Calculated properties

Fr2CuCl5 (P4/mmm), -0.75% biaxial strain in the (001) plane by hybrid DFT (HSE06) (remark: doubtful: the k-mesh, or the interpolation on it, may be too coarse) => net spin moment 0.06 μB per atom
As3Mn4 (C2/m, #12) by DFT-PBEsol (remark: not the ground state) => net spin moment 1.17 μB per atom
ReS4Se2Ta2 (P3m1, #156) by rVV10 => net spin moment 0.04 μB per atom
Al5Mn4Ni (P4/mmm, #123) by LAK => net spin moment 1.11 μB per atom; vs measured: Ni0.2Mn0.8Al (alloy, Pm-3m): saturation moment per atom 0.62 μB (4 K, vibrating sample magnetometry)
Co5Ge3 (Cmmm, #65) by GAM => net spin moment 0.18 μB per atom
Cl5K2MoO (I4mm, #107), uniaxial strain ε = -1% along [100] by DFT (r2SCAN) => net spin moment 0.11 μB per atom
NpPt (Cmcm) by DFT (r2SCAN) => net spin moment 2.06 μB per atom
MnOsSi2 (P2_1, #4), external pressure of 6 GPa by mTASK => net spin moment 0.75 μB per atom
Mn2SbN (P-6m2) by DFT-PBEsol (remark: not the ground state) => net spin moment 0.88 μB per atom
MoReS4 (P-6m2, #187), external pressure of 1.5 GPa by SCAN => net spin moment 0.12 μB per atom
HO2Tb (P2_1/m, #11) by DFT-PBEsol => net spin moment 1.50 μB per atom
Co7Mn (Im-3m, #229) by hybrid DFT (HSE06) => net spin moment 2.33 μB per atom